BaCrO4 (I41/a); TM; orientationally averaged effective hole mass (harmonic average): 2.459 m_0
Ag2ZnSiO4 (Pc); MGGAC; calculated direct gap Eg,dir: 1.176 eV
Pb3HgS4 (P4/mmm); GGA-PBEsol; atomic volume: 24.4 Å^3/atom
ZrPtSi3 (P2/m), cell parameters taken from ZrNiSi3; HSE06 hybrid DFT; N(E) within ~0.2 eV of EF: 0.176 states/eV per atom
CaSiN2 (I-42d); SCAN+rVV10; electron band mass: 1.33 m_0
Sn (Cmcm); GGA-PBEsol; N(E) within ~0.4 eV of EF: 0.485 states/eV per atom
Mg4TeSeS10 (P-1), at 3 GPa; r2SCAN meta-GGA; a-axis length: 6.490 angstrom; length of lattice vector b: 6.670 angstrom; c: 8.659 angstrom; D_calc: 3.228 g/cm3; mean nearest-neighbour (NN) spacing: 2.339 angstrom; shortest Mg nearest-neighbour distance: 2.441 angstrom
TlBiF6 (R-3); HSE06 hybrid DFT; calculated direct gap Eg,dir: 3.012 eV; orientationally averaged effective hole mass (harmonic average): 3.168 m_0
W5Ag3 (C2/m); EAM (force field) (remark: without LO-TO splitting); highest optical phonon frequency at Γ: 214 cm^-1
TiRuCu (I4mm); HSE06 hybrid DFT; calculated VBM–CBM gap: 0.00 eV
Cr2Mn (C2/m), under biaxial strain of -1.5% in the (010) plane; MEAM (force field); strain energy per atom: 4.746 meV atom⁻¹; average in-plane stress (tensile positive): -4.197 GPa
UNiC2 (P4/nmm); r2SCAN meta-GGA (remark: doubtful); heat of formation: -0.26 eV/atom
SrCa3Ir2Ag2N2 (Cmmm); PET-MAD-S 1.6 (machine-learned potential); atomic volume: 20.5 Å^3/atom
SrCu3Si4O12 (Im-3); MACE-MPA-0 (machine-learned potential); atomic volume: 8.9 Å^3/atom
NbIrPb (F-43m); GGA-PBEsol (remark: without LO-TO splitting); highest optical phonon frequency at Γ: 182 cm^-1
Fe3Pt (Pm-3n), spins up-up-down; HSE06 hybrid DFT (remark: doubtful); energy referenced to the calculation started from parallel spins: 288.6 meV per Fe atom
Co2FeAl4 (I4mm); vdW-DF-cx; total magnetic moment per atom: 0.41 Bohr magnetons per atom
SnTiBr6 (C2/m), cell parameters taken from SnZrBr6; DSH; calculated VBM–CBM gap: 2.25 eV
C7H6Cl4N2O2 (Cc); DSH; calculated direct gap Eg,dir: 5.742 eV
In2O3 (C2/m); HSE06 hybrid DFT; calculated direct gap Eg,dir: 2.168 eV [experiment: In2O3 (cubic bixbyite, Ia-3): band gap = 2.7 eV (single crystal, photoemission)]
FePt2Ga (I4/mmm); PBEsol+DMFT; largest long-lived d-shell local moment in the paramagnetic state: 2.691 μB; maximum short-time (τ = 0) d-shell moment: 2.847 μB
C4H8N2S2 (C2/c); r2SCAN+D3(BJ); electron band mass: 1.03 m_0
ordered In0.5Ga0.5Te (I222), at a pressure of 0.5 GPa; PET-OMat-S (machine-learned potential); atomic volume: 30.5 Å^3/atom
HgO (P63mc); HSE06+D3(BJ); N(E) within ~0.2 eV of EF: 0.044 states/eV per atom
cubic TiS2; r2SCAN-L; atomic volume: 19.5 Å^3/atom [experiment: TiS2 (C2/m): volume = 39.12 Å³/atom (diffraction)]
Rb2BaCd2S4 (C2/m); HSE06 hybrid DFT; heat of formation: -1.26 eV/atom
CaCu5-type LaNi5; PBEsol+DMFT; calculated VBM–CBM gap: 0.00 eV [experiment: band gap = 0 eV (Haucke compound, a metal, no gap)]
ordered Sb0.5P0.5As2Al2 (R3m); r2SCAN meta-GGA; heat of formation: -0.39 eV/atom
CeAu2Ga2 (I4/mmm); GGA-PBEsol; spin polarisation in the vicinity of the Fermi level: 62.68 %; largest local magnetic moment (spin contribution): 0.714 μB
Hf2NbAl (Cmcm), -3% uniaxial strain along [001], other dimensions held; r2SCAN meta-GGA; mean nearest-neighbour (NN) spacing: 2.881 angstrom; shortest Hf nearest-neighbour distance: 2.869 angstrom; distance from Hf to its farthest first-shell neighbor: 3.309 angstrom
ordered NbS0.5Se0.5Te (P3m1), P3m1-ordered, unlike-pair fraction 20%; r2SCAN+rVV10; heat of formation: -0.82 eV/atom
Cr2NiZn (P4/mmm); HSE03; N(E) within ~0.4 eV of EF: 0.474 states/eV per atom; largest local magnetic moment (spin contribution): 3.207 μB